Experiment gives FePS3 (C2/m) a volume of 19.57 Å³/atom (diffraction). rev-vdW-DF2 predicts that FePS3 (C2/m) (remark: not the ground state) has a cell volume per atom of 18.8 Å³ per atom.
optB88-vdW predicts that Ge3Hf3N8 (Pm) has a cell volume per atom of 14.8 Å³ per atom.
LDA gives AlB3P4 (P-43m) (+3% uniaxial strain along [111]) a cell volume per atom of 13.7 Å³ per atom.
Measurements on Au3In (Pmmn) find a volume of 17.98 Å³/atom (diffraction). PBEsol predicts that Au3In (Pm-3m) has a cell volume per atom of 17.9 Å³ per atom.
PBEsol gives BiFe2O6Ti (R3) (remark: not the ground state) a cell volume per atom of 11.5 Å³ per atom.
In experiments on unstrained CoF2 (P42/mnm), the volume is 11.68 Å³/atom (293 K, diffraction). PBE gives CoF2 (P42/mnm) (-1.2% biaxial strain in the (001) plane) a cell volume per atom of 11.9 Å³ per atom.
PBE gives IrNi3Si2 (P-3m1) a cell volume per atom of 11.7 Å³ per atom.
PBEsol predicts that NiPtV (C2/c) (+2.4% biaxial strain in the (001) plane) has a cell volume per atom of 13.1 Å³ per atom.
When unstrained SiV3 (Pm-3n) is measured, the volume is 13.03 Å³/atom (diffraction). MACE-MPA-0 (machine-learned potential) gives A15 SiV3 (+1% biaxial strain in the (001) plane) a cell volume per atom of 12.8 Å³ per atom.
PET-MAD-S 1.6 (machine-learned potential) predicts that InAlNAs (Pmm2) has a cell volume per atom of 18.3 Å³ per atom.
Measurements on unstrained BiISe (Pnma) find a volume of 32.34 Å³/atom (293 K, diffraction). PBE+D3(BJ) gives BiISe (Pnma) (-0.8% uniaxial strain along [010]) a cell volume per atom of 31.8 Å³ per atom.
MACE-MPA-0+D3(BJ) (machine-learned potential) predicts that ordered Hf0.25Zr0.75O2 (R-3m) (at 2.5 GPa) has a cell volume per atom of 11.0 Å³ per atom.